DFT results

compound	symmetry	system	theory	remark	result	experimental value
V-Al compound VAl	P2₁/m	-	DFT (r2SCAN)	-	lattice constant a 2.700 Å; lattice constant b 4.315 Å; lattice constant c 4.846 Å; density 4.598 g/cm³; mean distance to the nearest neighbour 2.554 Å; β of the conventional cell 94.70 °	-
thortveitite-type scandium pyrogermanate	-	ε_biax = +3% in the (100) plane, all other strains zero	DFT (PBEsol)	-	energy relative to the unstrained cell 20.96 meV/atom; mean in-plane stress, positive in tension 8.568 GPa	-
PtMgIn	F-43m	-	DFT (r2SCAN)	-	volume 21.0 Å³/atom	-
quicklime (CaO)	P4₂/mnm	-	hybrid DFT (HSE06)	-	calculated band gap 4.47 eV	CaO (rocksalt, Fm-3m): band gap 6.9 eV
hexagonal calcium hydride	-	initialized in the P63/mmc phase	DFT (PBEsol)	-	volume 10.7 Å³/atom	CaH2 (Pnma): volume 12.25 Å³/atom (150 K, diffraction)
calcium rhodium thallium silicide CaRh₂TlSi	I4mm	5 GPa	hybrid DFT (HSE06)	without LO-TO splitting	top optical phonon 399 cm-1	-
delta′-niobium mononitride	-	ε = +1.6% along [0001], all other strain components zero	LDA (VWN)	-	density of states within about 0.2 eV of the Fermi level 0.214 states/eV per atom; mean Fermi velocity 4.099 10⁵ m/s	-
manganese aluminum silicide MnAlSi	Pnma	-	PET-OMat-S (machine-learned potential)	without LO-TO splitting	top optical phonon 503 cm-1	-
cesium potassium magnesium antimonide CsKMg₂Sb₂	P4mm	-	DFT (LDA)	-	energy of formation -0.63 eV/atom	-
ordered Zr₀.₅Ti₀.₅S₂	P2/m	-	SCAN+rVV10	-	volume 21.1 Å³/atom	-
barium bismuth niobium oxide Ba₂BiNbO₆	C2/m	-	DFT (PBEsol)	without LO-TO splitting	top optical phonon 738 cm-1	-
Nb₃Se₂Te₄	P3m1	4 GPa	hybrid DFT (HSE06)	-	calculated band gap 0.00 eV	-
ordered Ta₀.₅Nb₀.₅	Fd3̄m	-	hybrid DFT (HSE06)	-	elastic constant C44 41.56 GPa; Poisson's ratio (Hill average) 0.385; longitudinal speed of sound in a polycrystal 4.471 km/s; transverse speed of sound in a polycrystal 1.932 km/s; elastic Debye temperature 247.8 K	Ta0.5Nb0.5 (alloy, Im-3m): Debye temperature 260 K (calorimetric, low-temperature specific heat)
gadolinium rubidium oxide GdRbO₂	R3̄m	-	SevenNet-0 (machine-learned potential)	-	volume 20.5 Å³/atom	volume 17.79 Å³/atom (diffraction)
LuScV2O8	I-4m2	-	hybrid DFT (HSE06)	-	lowest optical phonon at the zone centre (negative if imaginary) 109.1 cm⁻¹	-
CsH₂N	P1	-	hybrid DFT (HSE06)	-	calculated smallest direct gap 3.362 eV	-